Simulation summary

Task: estimate the vdW-DF-cx result for BaHCl in P4/nmm.
Answer: formation energy -1.75 eV per atom

Task: estimate the r²SCAN+rVV10 result for the Pb<sub>2</sub>Pt<sub>3</sub>(0001) surface in P-3m1.
Answer: work function 4.01 eV

Task: estimate the VASP (PBEsol with hybrid band edges) result for gallium-doped Si–5% Ge alloy grown at 700 °C with a dopant concentration of 10^18.5 cm⁻³ (remark: in holes, at the solubility limit).
Answer: log10 of the doping limit per cm³ 19.01

Task: estimate the r²SCAN+rVV10 result for F<sub>6</sub>PbTh in P2<sub>1</sub>/m.
Answer: net magnetic moment 0.00 μB per atom

Task: estimate the r2SCAN meta-GGA result for N<sub>2</sub>Te<sub>3</sub>Y<sub>4</sub> in C2/m.
Answer: net magnetic moment 0.00 μB per atom

Task: estimate the r2SCAN meta-GGA result for BaGe<sub>2</sub>Mg<sub>2</sub> in I4/mmm.
Answer: volume 24.7 Å³ per atom
In the lab, BaGe2Mg2 (I4/mmm) shows a volume of 24.71 Å³/atom (diffraction).

Q: What does r2SCAN meta-GGA give for the B<sub>2</sub>Ir<sub>6</sub>Sn<sub>5</sub>(11-21) surface in P-62m?
A: The surface energy is 1.48 J/m².

Task: estimate the r²SCAN+D4 result for the rhombohedral yttrium oxyfluoride(0001) surface.
Answer: surface energy 0.62 J/m²